SnSiO4 (space group C2) by GGA-PBEsol => E_form -2.0 eV per atom
face-centered cubic palladium by EAM (force field) => average volume per atom 15 A^3/atom; vs measured: volume = 14.75 Å³/atom (diffraction)
Ba1 Bi1 Na1 O6 Zr1 (space group #216) by HSE03 => theoretical band gap Eg 2.8 eV
Bi3 Ga2 In1 (space group #164) by GGA-PBE => E_form 0.1 eV per atom
K1 Na1 O3 Ti1 (space group #15), uniaxially strained by +3% along [010] by GGA-PBEsol => average volume per atom 14 A^3/atom
Pd1 Si2 (space group #140) by GGA-PBEsol => average volume per atom 15 A^3/atom
Al4 As3 Sb1 (space group #215) by MACE-MPA-0 (machine-learned potential) => Voigt–Reuss–Hill shear modulus 30.45 GPa, E_Hill 79.82 GPa, elastic modulus C11 94.41 GPa, elastic modulus C12 58.31 GPa, elastic modulus C44 43.22 GPa, Poisson's ratio from the Hill-averaged bulk and shear moduli 0.311
Pb3 Si1 (space group #160), at the lattice parameters of Sn3Si by GGA-PBE => theoretical band gap Eg 0.0 eV
cubic BaSnO3 (space group Pm-3m) by GGA-PBE => bulk modulus B0 136 GPa; vs measured: bulk modulus = 146 GPa (cubic, ceramic)
β-cobalt metal by WC => bulk modulus B0 246 GPa; vs measured: bulk modulus = 182 GPa (300 K)
Al1 Ni1 Ru1 W1 (space group #216) by GGA-PBE => electronic density of states near the Fermi level (within about 0.2 eV) 0.764 states/eV per atom, avg. Fermi velocity vF 2.879 10⁵ m/s
Al3 As2 In3 Sb4 (space group #8), uniaxially strained by +1.5% along [001] by GGA-PBE => average volume per atom 31 A^3/atom
K2FeAlF7 (space group Imma) by PBE+U => E_form -3.3 eV per atom
cadmium(II) telluride (space group #194) by PW91 => electronic density of states near the Fermi level (within about 0.2 eV) 0.202 states/eV per atom, avg. Fermi velocity vF 4.636 10⁵ m/s
Mo1 N2 W1 (space group #164) by RPBE (remark: doubtful: it includes the strain energy of another functional's geometry) => E_form -0.1 eV per atom
YAg3B (space group Pm-3m) by GGA-PBEsol => average volume per atom 17 A^3/atom
Fe1 La1 O6 Sc2 (space group #121) by GGA-PBEsol (remark: not the ground state) => E_form -2.7 eV per atom
zirconium(IV) silicate (space group #164) by GGA-PBE (remark: doubtful) => average volume per atom 23 A^3/atom; vs measured: ZrSiO4 (I41/amd): volume = 10.91 Å³/atom (diffraction)
Ca2 Cd1 O4 Zn1 (space group #123) by PBE+D3(BJ) => average volume per atom 13 A^3/atom
Ge3 Si2 Sn1 (space group #21), ε_biax = +1% in the (001) plane by GFN1-xTB (tight binding) => average volume per atom 25 A^3/atom
CoNi4Si10 (space group Immm) by r²SCAN+rVV10 (remark: doubtful: the average over energy may be far from the value at the Fermi level itself, and can even change the other way) => electronic density of states near the Fermi level (within about 0.4 eV) 0.186 states/eV per atom
Cr1 O4 Se1 (space group #15) by GGA-PBEsol => E_form -0.9 eV per atom
Mg4GeSiO8 (space group P3m1) by WC => conduction-band effective mass 0.41 m_e
Sn1 Te4 Zr1, 2D slab by GGA-PBE => work function φ 5.1 eV
Ag1 Na1 O6 Rb2 Ti2 (space group #5) by r²SCAN => conduction-band effective mass 1.04 m_e
CaMg2PBi (space group P3m1) by GW (G0W0 from LDA) => theoretical minimum vertical band gap 1.054 eV
ThCr2Si2-type BaCo2As2 by MS2 => electronic density of states near the Fermi level (within about 0.2 eV) 0.574 states/eV per atom, near-EF spin polarization 24.45 %, largest local spin magnetic moment μ_spin 0.549 μB
Ca1 Cs2 O12 V4 (space group #123) by TPSS => average volume per atom 18 A^3/atom
Ru1 Se1 Te1 (space group #31) by MACE-MPA-0 (machine-learned potential) => bulk modulus B0 136 GPa
Cl6 Gd1 Na3 (space group #148) by PBE+U => largest local spin magnetic moment μ_spin 6.850 μB
Sr2RuSnO6 (space group I4/m), -0.75% uniaxial strain along [110] by GGA-PBE (remark: not the ground state) => average volume per atom 13 A^3/atom
Ge2 Si3 (space group #12), ε_biax = +1.2% in the (001) plane by GGA-PBEsol => maximum distance from Si to its first-shell neighbors 2.421 angstrom, ε⊥ (normal to the (001) plane) -0.878 %